Cs2U3O8(TeO3)2 (P-1): theory against experiment

Volume
- calculated, r2SCAN: 19.74 Å³/atom
- expt.: 19.02 Å³/atom (diffraction)